hexagonal ScCo$_{2}$C (P6$_{2}$22, No. 180), under uniaxial strain of -1.2% in the [1-100] direction by r2SCAN → mean ε$_{trans}$ 0.392 %
cubic VF$_{3}$Cl (Pm-3m, No. 221) by LDA (remark: doubtful) → formation energy per atom -2.09 eV per atom
trigonal Sn$_{3}$HfS$_{3}$Se$_{5}$ (P3m1, No. 156), biaxial ε$_{∥}$ = +2%, (0001) plane by r2SCANh → onset energy of strong light absorption (abs. coeff. 10/μm) 2.441 eV, reflectivity at 589 nm 29.90 %, index of refraction at 589 nm 3.412, optical constant k at λ = 589 nm 0.066, index of refraction at 193 nm 2.437, optical constant k at λ = 193 nm 2.196
tetragonal Ti$_{2}$TaMo (P4/mmm, No. 123), using the Ti$_{2}$TaFe cell parameters by r2SCAN → average DOS within approximately ±0.2 eV of the Fermi level 1.271 states/eV per atom, ⟨v$_{F}$⟩ 3.964 10⁵ m/s
IrRh2Co2Cu3 (Fmmm) by MACE-MPA-0 (machine-learned potential) → lowest q = 0 optical phonon frequency ν$_{opt}$ (minus sign if imaginary) 61.86 cm⁻¹
U3RuRh2Sn3 (P-6), +0.5% biaxial strain in the (0001) plane by optB88-vdW → net spin moment 0.62 μB/atom
hexagonal zirconium monotelluride (P-6m2, No. 187), ε = +2.4% along [11-20], all other strain components zero by PBEsol → theoretical energy band gap 0.00 eV
trigonal VTi$_{2}$Si$_{2}$C$_{5}$ (P3m1, No. 156), biaxial ε$_{∥}$ = +3%, (11-20) plane by PBEsol → average DOS within approximately ±0.2 eV of the Fermi level 0.502 states/eV per atom, spin polarization near E$_{F}$ 25.12 %, highest spin magnetic moment among all atomic sites 0.307 μ_B, average of the two in-plane principal stresses (tension taken as positive) 10.14 GPa
monoclinic TiSSe (C2, No. 5), atomic ordering with I212121 symmetry by PET-OMAD-S (machine-learned potential) → cell volume per atom 25.7 A^3/atom
tetragonal La$_{2}$ZrN$_{2}$Se$_{2}$ (I4/mmm, No. 139) by PET-OMat-S+D3(BJ) (machine-learned potential) → lowest q = 0 optical phonon frequency ν$_{opt}$ (minus sign if imaginary) -144.8 cm⁻¹
trigonal Sc$_{2}$AuAl$_{3}$ (P3m1, No. 156) by PET-MAD-S 1.6 (machine-learned potential) → single-crystal elastic constant C44 63.05 GPa, ν$_{H}$ 0.228, polycrystalline longitudinal elastic wave velocity v$_{l}$ 5.249 km/s, polycrystalline shear wave velocity 3.115 km/s, θ$_{D}$ from elastic constants 388.3 K
hexagonal gallium ferrite (P6$_{3}$/mmc, No. 194), +−+− spin arrangement by HSE06 → net spin moment 0.00 μB/atom [measured: FeGaO3 (orthorhombic Pc2_1n, Pna21): saturation moment per atom 0.09 μB (ceramic, 5 K, vibrating sample magnetometry)]